Simulation summary

Within PBEsol, monoclinic Sr₃Ca₃CoCu₂Al₃ (space group No. 8) (remark: without LO-TO splitting) is found to have a top optical phonon of 303 cm⁻¹. Within HSE06, HgZn3STe3 (space group P3m1) (+0.8% biaxial strain in the (10-10) plane) is found to have a calculated smallest direct gap of 0.463 eV, an energy relative to the unstrained cell of 1.003 meV/atom and a mean in-plane stress, positive in tension of 0.720 GPa. YScC (space group P2/m) (+2.4% uniaxial strain along [010]) was studied in PET-OMat-S (machine-learned potential), where its lowest optical phonon at the zone centre (negative if imaginary) equals 123.3 cm⁻¹. monoclinic SnGeSi₆ (space group No. 6) was studied in LDA, where its volume equals 21.2 Å³ per atom. tetragonal TaSn (space group No. 139) (lattice fixed to that of VSn) was studied in PBEsol, where its resistivity times mean free path, ρλ (in the basal plane) equals 7.828 10⁻¹⁶ Ω m² and its resistivity times mean free path, ρλ (along c) equals 21.29 10⁻¹⁶ Ω m². Within HSE06, HfNbMo2N4 (space group P3m1) is found to have a calculated band gap of 0.00 eV. cubic Na₂Rh (space group No. 225) was studied in TASK, where its density of states within about 0.2 eV of the Fermi level equals 2.050 states/eV per atom, its mean Fermi velocity equals 0.866 10⁵ m/s, its spin polarisation near the Fermi level equals -99.99 % and its largest spin moment on one atom equals 0.957 μB. Within r²SCAN, tetragonal YHfGa₆ (space group No. 123) is found to have a resistivity at 300 K of 15.8 μΩ cm. orthorhombic SrCa₃Te₂S₂ (space group No. 65) (under biaxial strain of -1.5% in the (001) plane) was studied in PBEsol, where its energy relative to the unstrained cell equals 3.823 meV/atom and its mean in-plane stress, positive in tension equals -1.486 GPa. tetragonal BaGaInS₄ (space group No. 125) (lattice fixed to that of SrGaInS₄) was studied in M06-2X, where its calculated band gap equals 6.14 eV. rhombohedral AuAgCl₆ (space group No. 148) (under biaxial strain of -0.5% in the (0001) plane) was studied in PBEsol+D3(BJ)-ATM, where its volume equals 22.0 Å³ per atom. tetragonal InSn (space group No. 123) (at a pressure of 4 GPa) was studied in PBEsol, where its lattice constant a equals 3.118 Å, its lattice constant c equals 5.022 Å, its density equals 7.944 g/cm³, its mean distance to the nearest neighbour equals 3.118 Å, its shortest distance from Sn to its first shell of neighbours equals 3.118 Å and its longest distance from Sn to its first shell of neighbours equals 3.341 Å. cubic Sr₂ScAlO₆ (space group No. 225) was studied in LDA, where its density of states within about 0.2 eV of the Fermi level equals 0.792 states/eV per atom. Within HISS+SOC, orthorhombic W₄Si₃Ge₅ (space group No. 44) is found to have a volume of 14.1 Å³ per atom. monoclinic Ca₂Ti₂SnSiO₁₀ (space group No. 5) was studied in r²SCAN, where its calculated smallest direct gap equals 3.183 eV. tetragonal BaIn₂Se₄ (space group No. 97) was studied in HSE06, where its highest zone-centre vibration of the computed cell equals 242.7 cm⁻¹. Within PET-MAD-S 1.6+D3(BJ) (machine-learned potential), orthorhombic BeZn₃SeTe₂S (space group No. 25) is found to have a transverse speed of sound in a polycrystal of 2.486 km/s and an elastic Debye temperature of 290.7 K. monoclinic cesium hydrosulfide (CsHS) (space group No. 11) was studied in LDA (remark: without LO-TO splitting), where its top optical phonon equals 2624 cm⁻¹. Within DD-r2SCANH, Sn2S3Se (space group P-3m1) is found to have a calculated band gap of 2.25 eV. rhombohedral Li₂LuO₆I (space group No. 148) (at a pressure of 8 GPa) was studied in r²SCAN, where its calculated band gap equals 3.86 eV. orthorhombic Ca₃SnSe₄ (space group No. 65) was studied in LDA, where its hole mass (harmonic mean over directions) equals 0.710 m_e. cubic Pd₇Hg (space group No. 225) was studied in GFN1-xTB (tight binding) (remark: without LO-TO splitting), where its top optical phonon equals 201 cm⁻¹. gamma′-Ni3Al (space group Pm-3m) (+2.4% biaxial strain in the (110) plane) was studied in EAM (force field) (remark: without LO-TO splitting), where its top optical phonon equals 372 cm⁻¹. monoclinic BaSrV₂O₇ (space group No. 5) was studied in PET-MAD-S 1.6 (machine-learned potential), where its highest zone-centre vibration of the computed cell equals 892.6 cm⁻¹. rhombohedral Sc₂ZnO₄ (space group No. 160) was studied in MACE-MPA-0 (machine-learned potential), where its elastic constant C44 equals 54.71 GPa, its Poisson's ratio (Hill average) equals 0.332, its longitudinal speed of sound in a polycrystal equals 7.311 km/s, its transverse speed of sound in a polycrystal equals 3.666 km/s and its elastic Debye temperature equals 526.1 K. B3PAsSb (space group P3m1) (-2.25% biaxial strain in the (0001) plane, other dimensions held) was studied in PBEsol, where its lowest optical phonon at the zone centre (negative if imaginary) equals 101.6 cm⁻¹. Within HISS, Ti2Co (space group I4/mmm) (at 2 GPa) is found to have a volume of 14.6 Å³ per atom. Experimentally, Ti2Co (Fd-3m) at ambient pressure has a volume of 12.70 Å³/atom (diffraction). Within r2SCAN+D3(BJ)-ATM, trigonal HfSn₄S₆Se₄ (space group No. 156) (under biaxial strain of -1.5% in the (0001) plane) is found to have a volume of 23.8 Å³ per atom. AuBSe2 (space group I-42d) was studied in PBEsol (remark: doubtful), where its mean electronic relative permittivity equals 13.29 and its long-wavelength refractive index (mean over directions) equals 3.645. orthorhombic cadmium oxide (CdO) (space group No. 36) was studied in MACE-MPA-0 (machine-learned potential), where its volume equals 17.0 Å³ per atom. In experiments on CdO (Fm-3m), the volume is 12.95 Å³/atom (diffraction). Within r2SCAN+SOC, orthorhombic Hf₆Mo₂WPd₃ (space group No. 65) is found to have an energy of formation of -0.42 eV per atom. Within r2SCAN+rVV10, TiHf2NbC2 (space group Pm) is found to have an energy of formation of -0.72 eV per atom.